## intermetallic WNi3Zn2 (P4/mmm)
DFT-r2SCAN results
atomic volume: 12 A^3/atom

## RbHgSb (P63/mmc)
r2SCAN+rVV10 results
atomic volume: 36 A^3/atom

## intermetallic Rh8Ir2Pt (C2/m)
DFT-r2SCAN results
atomic volume: 14 A^3/atom

## rubidium tin iodide Rb2SnI5 (Cm)
r2SCAN+rVV10 results
atomic volume: 49 A^3/atom

## MnPuF6·3H2O (Cc)
r2SCAN+U results
atomic volume: 10 A^3/atom

## intermetallic Fe2RhPd5 (Pbam)
DFT-r2SCAN results
atomic volume: 14 A^3/atom

## intermetallic Ag8ZnAl4 (C2/m)
DFT-r2SCAN results
atomic volume: 16 A^3/atom

## C15H26Br2N2Zn (P1)
r2SCAN+rVV10 results
atomic volume: 9 A^3/atom
experiment: volume = 9.39 Å³/atom (296 K, diffraction)

## CrGeWO6 (P42nm)
r2SCAN+U results
atomic volume: 10 A^3/atom

## intermetallic YAu11Ga (C2/m)
DFT-r2SCAN results
atomic volume: 19 A^3/atom

## zinc sulfide (P3m1)
DFT-r2SCAN results
atomic volume: 20 A^3/atom
experiment: ZnS (16-layer polytype, P63mc): volume = 19.78 Å³/atom (diffraction)

## intermetallic Sc4MgAg5 (P4/mmm)
DFT-r2SCAN results
atomic volume: 20 A^3/atom

## Ba5Au2Ge2 (Cmce)
DFT-r2SCAN results
atomic volume: 36 A^3/atom

## YRhPdGe2 (P4/nmm)
DFT-r2SCAN results
atomic volume: 18 A^3/atom

## Na4SnSi2Se6 (C2)
DFT-r2SCAN results
atomic volume: 25 A^3/atom

## francisite-type BiCu3O2(SeO3)2Br
r2SCAN+U+rVV10 results
atomic volume: 15 A^3/atom

## calcium indium nitride Ca3InN3 (P63/m)
DFT-r2SCAN results
atomic volume: 17 A^3/atom

## PuNi3-type GdFe3 (R-3m)
DFT-r2SCAN results
atomic volume: 16 A^3/atom
experiment: volume = 15.70 Å³/atom (diffraction)

## C22H22I8N4S4 (P-1)
r2SCAN+rVV10 results
atomic volume: 15 A^3/atom

## indium bromide In4Br7 (R-3m)
r2SCAN+rVV10 results
atomic volume: 34 A^3/atom
experiment: volume = 35.09 Å³/atom (diffraction)

## Li3MnO2F2 (Cmmm)
r2SCAN+U results
atomic volume: 9 A^3/atom

## rubidium mercury manganese bromide RbHg2MnBr8 (P-1)
r2SCAN+U+rVV10 results
atomic volume: 30 A^3/atom

## scandium carbodiimide (C2/m)
DFT-r2SCAN results
atomic volume: 11 A^3/atom

## hafnium tin arsenide HfSnAs2 (P-6m2)
DFT-r2SCAN results
atomic volume: 23 A^3/atom

## cesium potassium copper fluoride CsK2Cu2F7 (I4/mmm)
DFT-r2SCAN results
atomic volume: 15 A^3/atom

## indium titanium fluoride InTiF5 (Immm)
r2SCAN+U results
atomic volume: 19 A^3/atom

## intermetallic RbKCdPb (Ama2)
DFT-r2SCAN results
atomic volume: 41 A^3/atom

## intermetallic LaAlSn (P3m1)
DFT-r2SCAN results
atomic volume: 27 A^3/atom

## intermetallic Zr6FeZn5 (Immm)
DFT-r2SCAN results
atomic volume: 18 A^3/atom

## intermetallic Y8Ni2Ru (C2/m)
DFT-r2SCAN results
atomic volume: 25 A^3/atom

## CaZn2AlSi (I-4m2)
DFT-r2SCAN results
atomic volume: 18 A^3/atom

## MgCo(OH)2Cl2 (P3m1)
r2SCAN+U+rVV10 results
atomic volume: 12 A^3/atom